DFT results

| Compound | Space group | System | measured | Theory | Remark | Result |
|---|---|---|---|---|---|---|
| InB4P4Sb | I-4 | - | - | r²SCAN | - | computed smallest direct gap 1.742 eV |
| Li2TeI4Br2 | C2 | - | - | rVV10 | - | formation energy -1.04 eV per atom |
| CaZn3Al | I4mm | - | - | r2SCAN+rVV10 | - | D(E) averaged from about 0.2 eV below to about 0.2 eV above E_F 0.389 states/eV per atom |
| KBiSe2 | R3m | 4.5 GPa | KBiSe2 (alloy, Fm-3m) at ambient pressure: band gap 0.84 eV (diffuse reflectance) | HSE06 | - | computed smallest direct gap 2.073 eV |
| CdMgSSe | Pmm2 | - | - | HSE06 | - | computed E_g 2.64 eV |
| MnZn3Te4 | P-42m | +1.6% biaxial strain in the (110) plane, other dimensions held | - | r²SCAN | - | highest Gamma-point phonon wavenumber of the calculated cell 202.0 cm-1; maximum spin magnetic moment on a single atom 4.513 μB; ΔE vs. the undeformed cell 4.985 meV per atom; mean in-plane stress σ_∥ (positive = tensile) 1.649 GPa |
| Na2LiPO4 | I-42m | - | - | r²SCAN | - | conduction-band effective mass 0.54 m0 |
| BaPdGe2 | R-3m | - | - | r²SCAN | - | formation energy -0.67 eV per atom |
| Rb2CaCdAs2 | P-4m2 | - | - | PBEsol+SOC | - | directionally averaged hole effective mass (harmonic mean) 0.681 m0 |
| AgSb3O6 | P2/m | lattice parameters set to AgBi3O6 values | - | MACE-MPA-0 (machine-learned potential) | without LO-TO splitting | top zone-centre optical mode 521 cm-1 |
| SnSiGe2 | P3m1 | +4.5% strain applied along the [1-100] axis | - | GFN1-xTB (tight binding) | - | ΔE vs. the undeformed cell 11.43 meV per atom; longitudinal stress in uniaxial tension (+) or compression (−) 3.242 GPa |
| B3AlN3As | Cm | - | - | MACE-MPA-0 (machine-learned potential) | - | bulk modulus 183 GPa |
| In3AlSb4 | Amm2 | - | - | r²SCAN | - | volume 33.7 A^3/atom |
| InGaS2Se | Cm | +2.25% (001) biaxial strain, out-of-plane dimension fixed | - | r²SCAN | - | softest optical mode frequency at q = 0 (negative if unstable) 39.15 cm-1 |
| Sn2Si2CGe3 | Amm2 | 6 GPa | - | r²SCAN | without LO-TO splitting | top zone-centre optical mode 558 cm-1 |
| zinc-blende AlAs | - | -1.5% strain applied along the [110] axis | unstrained AlAs (zincblende, F-43m): smallest direct gap 3.03 eV (300 K, excitonic gap, photoluminescence) | HSE06 | - | computed smallest direct gap 2.847 eV |
| MnPt5 | Cmmm | (010) biaxial strain, ε = +1% | - | HISS | doubtful | volume 15.2 A^3/atom |
| CdZnSe2 | R3m | +2% (0001) biaxial strain, out-of-plane dimension fixed | unstrained CdZnSe2 (alloy, F-43m): band gap 2.1 eV (experimental value quoted from Adachi's 2009 compilation) | vdW-DF2 | - | computed smallest direct gap 0.223 eV |
| Ti2Pt2GeSn | R3m | - | - | PBEsol | doubtful | static dielectric constant 25.0 |
| CSi7 | R3 | - | - | r²SCAN | doubtful: the cells may differ in a second way, such as a distortion that only some of them made, so their differences needn't come from the stated change | calculated density 2.753 g/cc; average nearest-neighbor distance 2.102 angstrom; lattice parameter along the a axis 8.816 angstrom; c lattice constant 5.607 angstrom; average of the 5 shortest interatomic distances from the C site 2.246 angstrom |
| S | Cmme | - | - | PET-OMat-S+D3(BJ) (machine-learned potential) | doubtful: it relaxed to a cell whose proportions differ from the given one's by over 8% | softest optical mode frequency at q = 0 (negative if unstable) 72.83 cm-1 |
| Nb2MnVPt4 | Cmmm | - | - | SevenNet-l3i5 (machine-learned potential) | - | formation energy -0.55 eV per atom |
| Pd5SnSe2 | I4/mmm | (001) biaxial strain, ε = -3% | - | optB88-vdW | - | computed E_g 0.00 eV |
| Pt2CoAl3 | P4/mmm | +1.5% strain applied along the [110] axis | - | PBEsol | - | softest optical mode frequency at q = 0 (negative if unstable) 50.75 cm-1 |